First-principles data

| Crystal | Symmetry | System | Theory | Remark | Result | observed |
|---|---|---|---|---|---|---|
| LiInTa$_2$N$_4$ | F222 | - | r2SCAN | - | density of states N(E) averaged over approximately E$_F$ ± 0.4 eV 0.254 states/eV per atom | - |
| ordered Hf$_{0.25}$Zr$_{0.75}$O$_2$ | Pmm2 | substitutional nitrogen impurity at the oxygen site ($\mathrm{N_{O}}$) (site 5 of 6), 1 out of 16 | PBEsol | - | cell parameter a 3.617 Å; b 7.175 Å; cell parameter along the c axis 5.125 Å; mean dopant–neighbour distance over the 2 closest atoms 2.080 Å; relative change in volume per atom 0.595 % | - |
| HfNF | F$\bar{4}$3m | (110) face, film thickness 12.7 Å | HSE06@PBE | - | CBM depth below vacuum 1.45 eV | - |
| ScInN2 | P-4m2 | - | PBE+D2 | doubtful: it includes the strain energy of another functional's geometry | mixing enthalpy with respect to F$\bar{4}$3m ScN and F$\bar{4}$3m InN 18.01 meV per atom | - |
| BaGa$_2$ | P4/nmm | - | r2SCAN+D3(BJ)-ATM+SOC | - | density of states N(E) averaged over approximately E$_F$ ± 0.4 eV 0.267 states/eV per atom | - |
| tetragonal BaTiO$_3$ | - | - | rigid-ion Morse (force field) | doubtful | cell volume per atom 12.8 Å3/atom | volume 12.81 Å³/atom (298 K, diffraction) |
| GeC$_3$Si$_6$ | Cm | - | PBEsol | - | D$_{calc}$ 3.252 g/cc; average nearest-neighbour interatomic distance 1.899 Å; cell parameter a 11.40 Å; b 3.334 Å; cell parameter along the c axis 8.465 Å; conventional unit-cell parameter β 118.4 degrees | - |
| ordered WGe$_{0.5}$Si$_{1.5}$ | Amm2 | (010) face, film thickness 4.6 Å | PBEsol | - | average nearest-neighbour interatomic distance 2.552 Å; vertical distance between the film's topmost and bottommost nuclei 3.100 Å; minimum distance between any two atoms 2.526 Å | - |
| rhombohedral LaAlO$_3$ | - | - | SevenNet-l3i5 (machine-learned potential) | - | cell volume per atom 11.1 Å3/atom | volume 10.85 Å³/atom (diffraction) |
| ordered AgTaS$_{1.5}$Te$_{1.5}$ | Amm2 | substitutional lead impurity at the silver site ($\mathrm{Pb_{Ag}}$), 1 out of 6 | PBE | - | cell parameter a 8.465 Å; b 3.570 Å; cell parameter along the c axis 15.36 Å; mean dopant–neighbour distance over the 2 closest atoms 2.823 Å; relative change in volume per atom 2.917 % | - |
| In2Al2PAs3 | Cm | (010) surface, 6.2 Å film | LDA | doubtful: it includes the strain energy of another functional's geometry | surface formation energy 0.84 J/m^2 | - |
| As1 Br1 Sn2 | Pmn2₁, #31 | ultrathin sheet, layer count 1 | rev-vdW-DF2 | - | cleavage energy E$_{cl}$ 0.30 J/m^2 | - |